DFT results

Within LDA, Sr2AuN [P21/m] (remark: doubtful: it includes the strain energy of another functional's geometry) is found to have a formation energy of -0.78 eV/atom.

Within r2SCAN, a neutral Br-on-Sb antisite in La5Sb3Br [P63/mcm] (36-atom cell, from the pure elements) is found to have a formation energy of 0.48 eV.

AlAu2Zr [Fm-3m, no. 225] was studied in HSEsol, where its calculated band gap equals 0.00 eV.

Cerium incorporated on the strontium sublattice in SnSr2O4 [P4_2/ncm, no. 138] (1 out of 8) was studied in DD-r²SCANH (remark: doubtful: the moment doesn't fit the electron count, so bands are partly filled on this k-mesh), where its calculated widest gap near the Fermi level equals 2.168 eV, its calculated gap between filled and empty levels equals 0.000 eV, its net spin moment of the cell equals 1 μB and its largest spin moment on one atom equals 0.976 μB. When undoped SnSr2O4 (Cmce) is measured, the optical gap is 4.6 eV (roughly, at an unstated temperature, by optical absorption).

Within HSE06, TaSi(001) surface [P2_13, no. 198] (film thickness 7.5 Å) is found to have a calculated band gap of 0.00 eV.

NaLiMn3Te4 [Cm] was studied in SCAN (remark: doubtful: it includes the strain energy of another functional's geometry), where its formation energy equals -0.64 eV/atom.

Within r2SCAN, elpasolite CuNaK2F6 (remark: not the ground state) is found to have a volume of 13.7 Å³/atom.

MoTaN2 [P-6m2, no. 187] was studied in PET-OMAD-S (machine-learned potential), where its bulk modulus equals 335 GPa.

Within HSE06, a neutral vacancy on the nickel sublattice in NiRh2Ta [P4/mmm, no. 123] (32 atoms per supercell, pure elements as reference) (remark: doubtful: it includes the strain energy of another functional's geometry) is found to have a formation energy of 2.29 eV.

Neutral hydrogen in an interstitial position in ordered KSbSe0.5Te1.5 [P1, no. 1] (32 atoms per supercell, pure elements as reference) was studied in r²SCAN+rVV10, where its formation energy equals 1.06 eV.

Within PET-OMAD-S (machine-learned potential), B2NP [Pmc2_1, no. 26] is found to have a formation energy of -0.46 eV/atom.

Within r2SCAN, a neutral vacancy on the hafnium sublattice in ordered Hf0.5Ti1.5CN [Pmmm, no. 47] (32 atoms/cell) is found to have a density of states within about 0.4 eV of the Fermi level of 0.252 states/eV per atom.